## cubic Ag1 Te3 (Im-3m, No. 229)
HSEsol results
atomic volume: 27.3 Å3/atom
measured: Ag1 Te3 (R3m): volume = 28.44 Å³/atom (diffraction)

## triclinic Ga4 S5 Se1 (P1, No. 1)
HSE06 hybrid DFT results
calculated band gap E_g: 2.55 eV

## VSi2O6 (P42/mnm)
DFT (PBE) results
ΔE_f: -2.46 eV atom⁻¹

## cubic Cs1 K2 Sb1 (Fm-3m, No. 225)
DFT (PBE) results
net magnetic moment μ: 0.00 μB/atom

## monoclinic Li5 Ni2 O8 Sb1 (C2/m, No. 12)
r²SCAN+U results
ρ_calc: 4.73 g cm⁻³
formation energy with respect to competing phases: 28 meV atom⁻¹

## tetragonal Ir1 Pd1 Th1 (I4/mmm, No. 139)
r2SCAN meta-GGA results
calculated band gap E_g: 0.00 eV

## triclinic Fe3 O12 Sm4 Ti1 (P-1, No. 2)
r²SCAN+U results
atomic volume: 11.8 Å3/atom

## trigonal K2 O5 Y2 Zn1 (P3m1, No. 156)
HSE06 hybrid DFT results
calculated band gap E_g: 4.08 eV

## orthorhombic Bi1 O2 (Pna2_1, No. 33)
r2SCAN meta-GGA results
calculated E_g^dir: 1.64 eV
measured: Bi1 O2 (monoclinic, C2/c): optical gap = 2.0 eV (powder, UV-Vis diffuse reflectance)

## monoclinic Mn2 O8 V5 (C2/m, No. 12)
r²SCAN+U results
net magnetic moment μ: 0.20 μB/atom

## BaAu2Se2 (I41/amd)
r²SCAN+rVV10 results
ρ_calc: 7.91 g cm⁻³
formation energy with respect to competing phases: 22 meV atom⁻¹
crystal binding energy relative to isolated atoms: 4.02 eV atom⁻¹

## rhombohedral Lu1 O2 Tl1 (R-3m, No. 166)
r2SCAN meta-GGA results
net magnetic moment μ: 0.00 μB/atom

## NbI3 (P63/mcm)
a test of r²SCAN+rVV10's magnetic order (no splitting calculated) results
HSE06-calculated average altermagnetic (AM) splitting of opposite-spin bands: 0.000 eV

## hexagonal B1 Os3 Si1 Ta1 (P-62m, No. 189), compare: mixture
DFT (PBE) results
DFT-PBE atomic volume: 12.96 Å3/atom
PBE formation energy: -0.401 eV atom⁻¹

## monoclinic Cl2 Nb1 Se2 (C2/m, No. 12)
vdW-DF-cx results
ρ_calc: 4.64 g cm⁻³
formation energy with respect to competing phases: -2 meV atom⁻¹

## tetragonal Ga1 Tb3 (I-42m, No. 121), no spin
r2SCAN meta-GGA results
atomic volume: 28.2 Å3/atom

## tetragonal Mn1 Sn4 Ti1 (P4/nbm, No. 125)
r2SCAN meta-GGA results
ρ_calc: 7.41 g cm⁻³
formation energy with respect to competing phases: 75 meV atom⁻¹
crystal binding energy relative to isolated atoms: 3.56 eV atom⁻¹
electronic density of states at the Fermi level N(E_F): 0.49 per eV per atom

## hexagonal B1 Re3 Si2 V3 (P-62m, No. 189)
r2SCAN meta-GGA results
shear modulus of elasticity: 150 GPa
elastic modulus (E): 381 GPa

## rhombohedral C4 Ge1 Ta5 (R-3m, No. 166), no spin
r2SCAN meta-GGA results
calculated band gap E_g: 0.00 eV

## trigonal Ag1 Lu1 Te2 (P3m1, No. 156)
r2SCAN meta-GGA results
atomic volume: 30.9 Å3/atom

## tetragonal F2 Li1 S1 Y1 (P4mm, No. 99)
r2SCAN meta-GGA results
net magnetic moment μ: 0.00 μB/atom

## hexagonal Pt1 Te2 (P6_3/mmc, No. 194)
r²SCAN+rVV10 results
ΔE_f: -0.35 eV atom⁻¹
measured: Pt1 Te2 (P-3m1): formation enthalpy = -81 kJ/mol (powder, 298.15 K, calorimetry)

## orthorhombic Ni2 Re1 Si3 Ta3 (Amm2, No. 38)
r2SCAN meta-GGA results
ρ_calc: 12.33 g cm⁻³
crystal binding energy relative to isolated atoms: 6.65 eV atom⁻¹
electronic density of states at the Fermi level N(E_F): 0.553 per eV per atom

## rhombohedral N2 Ti1 V1 (R-3m, No. 166), no spin
DFT (PBE) results
shear modulus of elasticity: 182 GPa
elastic modulus (E): 453 GPa

## hexagonal Cr3 Cs1 S3 (P6_3/m, No. 176)
r2SCAN meta-GGA results
ρ_calc: 3.87 g cm⁻³
formation energy with respect to competing phases: -26 meV atom⁻¹
crystal binding energy relative to isolated atoms: 3.87 eV atom⁻¹

## rhombohedral Rb1 S2 Sm1 (R-3m, No. 166)
r²SCAN+rVV10 results
ρ_calc: 4.41 g cm⁻³
formation energy with respect to competing phases: -174 meV atom⁻¹

## monoclinic Ag1 O3 Sb1 (C2/m, No. 12)
r2SCAN meta-GGA results
ΔE_f: -1.14 eV atom⁻¹

## monoclinic Al1 Eu2 In1 S5 (Cm, No. 8)
r²SCAN+rVV10 results
ΔE_f: -1.64 eV atom⁻¹

## orthorhombic Ag1 Br6 Mn1 Y1 (Pnn2, No. 34)
r²SCAN+U+rVV10 results
ρ_calc: 4.72 g cm⁻³
formation energy with respect to competing phases: 32 meV atom⁻¹

## MnFeSb (F-43m)
r2SCAN meta-GGA results
ρ_calc: 7.11 g cm⁻³
crystal binding energy relative to isolated atoms: 3.47 eV atom⁻¹
electronic density of states at the Fermi level N(E_F): 0.421 per eV per atom

## beta-GaSe (P63/mmc)
r2SCAN meta-GGA results
r2SCAN high-frequency relative permittivity: 6.79
measured: electronic permittivity = 5.76 (hexagonal, along c)

## Li4YbAs2 (R-3m)
r²SCAN+rVV10 results
atomic volume: 17.3 Å3/atom